Simulation summary

hcp Co (P63/mmc), +1% uniaxial strain along [0001] by PBE -> total magnetic moment per atom 1.60 μB/atom [experiment: unstrained Co (P63/mmc): saturation moment per atom = 1.72 μB (extrapolated to 0 K)]
L10-ordered FePt, at 10 GPa by PBEsol -> total magnetic moment per atom 1.58 μB/atom [experiment: FePt (P4/mmm) at ambient pressure: net moment = 1.7 μB/atom]